Calculated properties

Compound  Symmetry  System  Functional  Remark  Result  expt.
MoSSe  Pmma  point defect v_{Se}⁰, 24-atom cell  DD-PBE0  -  calculated largest energy gap near the Fermi level 0.466 eV; calculated electronic gap between occupied and empty levels 0.466 eV  MoSSe (P3m1): band gap 1.96 eV (film, 1 layer, 13 K, scanning tunnelling spectroscopy)
GaSi₃C₃N  Pm  point defect In_{Ga}, 1 in 4  B3PW91  -  calculated largest energy gap near the Fermi level 3.983 eV; calculated electronic gap between occupied and empty levels 3.983 eV  -
Ge₇SSe₂Te₄  Cm  -  rVV10  -  calculated largest energy gap near the Fermi level 0.369 eV; calculated electronic gap between occupied and empty levels 0.369 eV  -
scheelite-type VLuO₄  -  point defect Dy_{Lu}, 1 in 4  HSE06  doubtful  calculated largest energy gap near the Fermi level 4.172 eV; calculated electronic gap between occupied and empty levels 4.172 eV  undoped VLuO4 (I41/amd): band gap 3.76 eV (optical absorption)
K₂CN₂  C2/m  point defect Ba_{K}, 1 in 14  HSE06  -  calculated largest energy gap near the Fermi level 3.916 eV; calculated electronic gap between occupied and empty levels 0.000 eV  -
AgTeO₃  P2₁/m  point defect Bi_{Te} (6-fold site), 1 in 8  HSE06  -  calculated largest energy gap near the Fermi level 1.130 eV; calculated electronic gap between occupied and empty levels 0.680 eV; total spin magnetic moment of the cell 1 μ_B; maximum site-projected spin moment 0.431 μ_B  -
KICl2  C2/c  -  LDA  -  calculated largest energy gap near the Fermi level 2.153 eV; calculated electronic gap between occupied and empty levels 2.153 eV  -
lithium niobate-type ZnGeO₃  -  point defect Sc_{Zn}, 1 in 8  r2SCAN  -  calculated largest energy gap near the Fermi level 2.325 eV; calculated electronic gap between occupied and empty levels 0.000 eV  -